{"compound": "AgAu2TeSe3I", "space_group": "Cm", "system": "+3% uniaxial strain along [001]", "method": "r2SCAN", "distance from Au to its farthest first-shell neighbor [Å]": 3.397, "average lateral strain [%]": -0.967}
{"compound": "Cr3Si-type Ti₃Pt", "system": "(111) plane strained biaxially by -1%", "method": "MS-B86bl", "average volume per atom [Å3/atom]": 15.7, "observed": "unstrained Ti3Pt (Pm-3n): volume 15.91 Å³/atom (diffraction)"}
{"compound": "SiC", "space_group": "Imm2", "system": "(001) plane strained biaxially by -1.5%", "method": "r2SCAN", "wavenumber of the lowest-lying optical phonon at the Brillouin zone centre (negative if imaginary) [cm⁻¹]": 320.5, "mean phonon thermal conductivity κ_ph at a temperature of 300 K [W/(m K)]": 292.8, "κ_l,avg (300 K, no isotope scattering) [W/(m K)]": 318.0, "observed": "unstrained SiC (α, P63mc): thermal conductivity 490 W/(m K) (300 K)"}
{"compound": "Cs₃RbPd₂Te₄", "space_group": "C2", "method": "vdW-DF-C09", "alloy formation enthalpy from the Immm parent compounds Cs₂PdTe₂ and Rb₂PdTe₂ [meV per atom]": 2.612}
{"compound": "wolframite InTaO4", "space_group": "P2/c", "method": "HISS", "calculated band-gap energy [eV]": 6.21}
{"compound": "BaSrCa3O5", "space_group": "Cm", "method": "r²SCAN+D3(BJ)", "ε_∞ (isotropic average)": 3.649, "n_avg (long-wavelength limit, mean over directions)": 1.910}
{"compound": "rhombohedral perovskite KNbO₃", "system": "uniaxially strained by +1.5% along [112̄0]", "method": "PBEsol", "average volume per atom [Å3/atom]": 12.9, "observed": "unstrained KNbO3 (P4mm): volume 12.98 Å³/atom (diffraction)"}
{"compound": "Zr₃V₃N₄", "space_group": "R32", "method": "r2SCAN", "calculated band-gap energy [eV]": 0.00}
{"compound": "ZrCr₂Mn", "space_group": "F4̄3m", "method": "MACE-MPA-0 (machine-learned potential)", "average volume per atom [Å3/atom]": 14.1}
{"compound": "Cd₄Hg₂S₃TeSe₂", "space_group": "Cm", "system": "(001) plane strained biaxially by -2.4%", "method": "GW (G0W0 from r²SCAN)", "calculated band-gap energy [eV]": 0.61}
{"compound": "Ba₂YO₄", "space_group": "I4/mmm", "method": "SevenNet-0 (machine-learned potential)", "bulk modulus B_0 [GPa]": 82}
{"compound": "AgInTe₂O₈", "space_group": "C2/m", "method": "PBEsol", "calculated minimum direct energy gap [eV]": 0.657}
{"compound": "Mg₂LaInSi", "space_group": "I4mm", "method": "PET-OMat-S (machine-learned potential)", "average volume per atom [Å3/atom]": 24.1}
{"compound": "AgAl3P2Te2", "space_group": "P-4m2", "method": "PET-MAD-S 1.6 (machine-learned potential)", "Hill-averaged shear modulus G_H [GPa]": 25.18, "Young's modulus (Voigt–Reuss–Hill average) [GPa]": 66.23, "elastic stiffness c11 [GPa]": 104.7, "elastic stiffness c12 [GPa]": 26.05, "elastic stiffness c13 [GPa]": 46.54, "elastic stiffness c33 [GPa]": 90.32}
{"compound": "RbCsMgBrCl₃", "space_group": "I4mm", "method": "TASK", "m_e* [m_0]": 0.51}
{"compound": "Sc₂Zn₄AlGa₃", "space_group": "C222", "system": "fixed Y₂Zn₄AlGa₃ cell", "method": "r²SCAN+SOC", "average DOS within approximately ±0.2 eV of the Fermi level [states/eV per atom]": 0.256}
{"compound": "Hf₂Ti₂P", "space_group": "P3̄m1", "method": "PBEsol+DMFT", "largest long-lived d-shell local moment in the paramagnetic state [μB]": 0.275, "highest instantaneous on-site magnetic moment of the d electrons [μB]": 1.694, "quasiparticle mass enhancement factor m*/m_b": 1.225}
{"compound": "Ta₃Nb₅Au₂", "space_group": "Amm2", "system": "under 2 GPa", "method": "N12", "average DOS within approximately ±0.2 eV of the Fermi level [states/eV per atom]": 0.901}
{"compound": "B3 ZnO", "system": "(110) plane strained biaxially by -0.8%", "method": "r2SCAN", "energy relative to the unstrained structure [meV per atom]": 1.088, "average in-plane stress (σ_xx + σ_yy)/2 (tensile > 0) [GPa]": -1.808}
{"compound": "YBiCu₂O₄", "space_group": "P6̄m2", "system": "superlattice with 2/2 periodicity", "method": "r2SCAN", "formation energy per atom [eV/atom]": -1.77}
{"compound": "gamma-InSe", "system": "(0001) plane strained biaxially by -1.2%", "method": "r²SCAN+D3(BJ)", "ε_zz (z normal to the (0001) plane) [%]": 0.893}
{"compound": "Sc₂O", "space_group": "I4₁/amd", "method": "r²SCAN+D3(BJ)-ATM", "average volume per atom [Å3/atom]": 15.3}
{"compound": "SrInN", "space_group": "P4/nmm", "method": "PBEsol", "average DOS within approximately ±0.2 eV of the Fermi level [states/eV per atom]": 0.173}
{"compound": "CsRbSrTe₂O₈", "space_group": "R3m", "method": "HISS", "calculated minimum direct energy gap [eV]": 5.631}
{"compound": "Pt₂AgGa", "space_group": "I4/mmm", "method": "PET-OMat-S (machine-learned potential)", "remark": "without LO-TO splitting", "ω_max(Γ) [cm⁻¹]": 193}
{"compound": "cubic MnZrF₆", "space_group": "Fm3̄m", "method": "PBEsol", "maximum local spin moment [μB]": 4.362}
{"compound": "Mg₂In₂O₅", "space_group": "R3m", "system": "ε = +3% along [0001], all other strain components zero", "method": "r2SCAN", "static relative permittivity": 12.9}
{"compound": "CaMgSn2O6", "space_group": "R3", "method": "PBEsol", "average volume per atom [Å3/atom]": 12.3}
{"compound": "In3Al2P2As3", "space_group": "R3m", "method": "PBEsol", "average volume per atom [Å3/atom]": 24.8}
{"compound": "Sn₂O₃", "space_group": "C2/m", "system": "(001) plane strained biaxially by +1%", "method": "MACE-MPA-0+D3(BJ) (machine-learned potential)", "energy relative to the unstrained structure [meV per atom]": 0.903, "average in-plane stress (σ_xx + σ_yy)/2 (tensile > 0) [GPa]": 0.944}
{"compound": "In₄S₄TeSe", "space_group": "Imm2", "method": "r2SCAN", "static relative permittivity": 7.8}
{"compound": "SnGeS4", "space_group": "Pc", "method": "PBEsol", "polycrystalline longitudinal sound velocity [km/s]": 3.028, "v_t (polycrystal) [km/s]": 1.813, "θ_D from elastic constants [K]": 203.8}